Simulation summary

We ran HSEsol on MgTe [Fm-3m] and found that its calculated band gap is 1.08 eV. In experiments on MgTe (phase not stated), the band gap is 3.6 eV. When chalcopyrite As₂MgSi is calculated with HSE06, the calculated band gap is 1.81 eV. When As2MgSi (I-42d) is measured, the band gap is 1.83 eV. We ran DD-RSH-CAM with spin-orbit coupling on Cd4TeSe2S [I-42m] and found that its calculated band gap is 1.86 eV. We ran HSE06 on HgCd2O3 [Immm] and found that its calculated band gap is 0.00 eV. We ran HSE06 on Ba2GeN [Pnma] and found that its calculated band gap is 0.00 eV. We ran HSE06 on AuBa₂O₄Sc [P4/mmm] and found that its calculated band gap is 3.04 eV. When delafossite AlCuO₂ [R3̄m] is calculated with HSE06, the calculated band gap is 3.52 eV. We ran an optimally tuned hybrid with spin-orbit coupling on ZnSnC₈O₈N₁₂H₂₀Cl₄ [P1̄] and found that its calculated band gap is 6.21 eV.